Calculated properties

Ni3Sn4 (space group No. 12) / PBE / lattice constant a 12.29 Å / lattice constant b 4.092 Å / lattice constant c 5.262 Å / density 8.463 g/cm³ / mean distance to the nearest neighbour 2.607 Å / β of the conventional cell 105.0 ° [measured: a = 12.214, b = 4.06, c = 5.219 Å (diffraction, on the paper's own axes), density 8.64 g/cm³]
WMoN2 (space group P3m1) / PBEsol / lattice constant a 2.904 Å / lattice constant c 6.312 Å
Bi2V2O7Cl (space group No. 1), pair arrangement: intermediate / r2SCAN / lattice constant a 7.037 Å / lattice constant b 7.449 Å / lattice constant c 7.566 Å / shortest distance between the two Cl atoms 3.536 Å
MoFeCo2P2 (space group No. 189) / PBE / lattice constant a 5.769 Å / lattice constant c 7.219 Å
2H-molybdenum(IV) sulfide / PBE+D3(BJ) / lattice constant a 3.148 Å / lattice constant c 12.07 Å [measured: a = 3.16 Å (2H)]
W2S3Se (space group No. 25) / PBE+D3(BJ) / lattice constant a 3.185 Å / lattice constant b 12.34 Å / lattice constant c 5.511 Å
BaCd11 (space group No. 141) / r2SCAN / lattice constant a 12.06 Å / lattice constant c 7.795 Å [measured: a = 12.02, c = 7.74 Å (BaCd11 type, X-ray diffraction)]
HfTi2VO8 (space group No. 6) / r2SCAN / lattice constant a 6.022 Å / lattice constant b 3.792 Å / lattice constant c 9.034 Å